{"formula": "K2 O1", "sg": "R-3m", "xc": "r2SCAN+D3(BJ)", "ρ [g cm⁻³]": 2.328, "⟨dNN⟩ [angstrom]": 2.651, "lattice parameter along the a axis [angstrom]": 4.230, "c lattice constant [angstrom]": 26.02, "average distance from the K site to its 3 nearest neighbors [angstrom]": 2.656, "measured": "K2 O1 (CaF2 type, Fm-3m): density = 2.32 g/cm³"}
{"formula": "Mo1 Nb2 O8", "sg": "Cmm2", "case": "ε_biax = +3% in the (001) plane, all other strains zero", "xc": "SCAN", "electron effective mass m* [mₑ]": 2.54}
{"formula": "Fe3 Rh1", "sg": "Pmmn", "xc": "MACE-MPA-0 (machine-learned potential)", "enthalpy of formation [eV atom⁻¹]": 0.08}
{"formula": "Cs4Mg2SnSi", "sg": "Amm2", "xc": "evGW@r2SCAN", "theoretical band gap [eV]": 1.06}
{"formula": "ordered Fe3Sn0.5Si0.5", "sg": "P4/mmm", "xc": "MACE-MPA-0 (machine-learned potential)", "C44 [GPa]": 109.4, "Poisson's ratio (Voigt–Reuss–Hill average)": 0.337, "aggregate compressional wave velocity VP [km/s]": 5.789, "speed of sound (shear waves, polycrystal) [km/s]": 2.872, "Debye temperature from elastic constants [K]": 414.2}
{"formula": "S2 Te1", "sg": "P-3m1", "xc": "r2SCAN50", "remark": "doubtful: it includes the strain energy of another functional's geometry", "structural energy difference relative to the P212121 form [meV/atom]": 120.1}
{"formula": "ordered In0.5Al0.5P", "sg": "P-4m2", "case": "ε_[001] = +3%, uniaxial", "xc": "MACE-MPA-0 (machine-learned potential)", "volume [A^3/atom]": 23.7}
{"formula": "Ag1 Au1 O2", "sg": "Cmcm", "case": "lattice parameters set to NaAuO2 values", "xc": "optB86b-vdW", "theoretical band gap [eV]": 0.00}
{"formula": "Ce1 Cu2 La1 Si2", "sg": "P-3m1", "xc": "r2SCAN meta-GGA", "magnetization M [Bohr magnetons per atom]": 0.17}
{"formula": "RuCo4", "sg": "I4/m", "xc": "DFT (PBEsol)", "volume [A^3/atom]": 10.7}
{"formula": "Br2 Li5 N1", "sg": "Immm", "xc": "DD-RSH-CAM", "theoretical band gap [eV]": 4.41}
{"formula": "Cl4 Si1", "sg": "I-43m", "case": "at a pressure of 0.5 GPa", "xc": "rVV10", "theoretical smallest direct gap [eV]": 5.378}
{"formula": "Hf2ZrSnS8", "sg": "P1", "case": "at 0.5 GPa", "xc": "r2SCAN+D3(BJ)", "hole effective mass (harmonic mean over directions) [mₑ]": 0.755}
{"formula": "Ba2 Cu1 Fe1 O3 S1", "sg": "P4/nmm", "case": "ε_biax = -1.2% in the (100) plane", "xc": "HSE06 hybrid DFT", "magnetization M [Bohr magnetons per atom]": 0.62}
{"formula": "C15 ScNi2", "xc": "DFT-LDA", "volume [A^3/atom]": 12.7, "measured": "volume = 13.84 Å³/atom (diffraction)"}
{"formula": "Al1 C2 Nb4", "sg": "R-3m", "xc": "PET-MAD-S 1.6 (machine-learned potential)", "bulk elastic modulus [GPa]": 185}
{"formula": "ScIrRh2", "sg": "P4/mmm", "xc": "DFT-LDA", "enthalpy of formation [eV atom⁻¹]": -0.62}
{"formula": "Be3 Hg1 Se7 Zn3", "sg": "R3m", "xc": "DFT (PBEsol)", "hole effective mass (harmonic mean over directions) [mₑ]": 0.424}
{"formula": "Mn1 Pd6 Ta1", "sg": "P4/mmm", "case": "at a pressure of 5 GPa", "xc": "HSE06 hybrid DFT", "theoretical band gap [eV]": 0.00}
{"formula": "Li2 Mg1 N2 Zn1", "sg": "R3m", "xc": "PET-OMat-S (machine-learned potential)", "volume [A^3/atom]": 10.2}
{"formula": "Al4 As1 B1 P4", "sg": "I-4", "xc": "r2SCAN+D3(BJ)", "remark": "doubtful: it includes the strain energy of another functional's geometry", "enthalpy of formation [eV atom⁻¹]": -0.55}
{"formula": "MoGa12", "sg": "Im-3", "xc": "BEEF-vdW", "theoretical band gap [eV]": 0.00}
{"formula": "As2 Au2 Ba1 Pb1", "sg": "P-3m1", "xc": "AM05", "volume [A^3/atom]": 25.1}
{"formula": "B6 Ga2 N5 P3", "sg": "P3m1", "xc": "GFN1-xTB (tight binding)", "hole effective mass (harmonic mean over directions) [mₑ]": 0.423}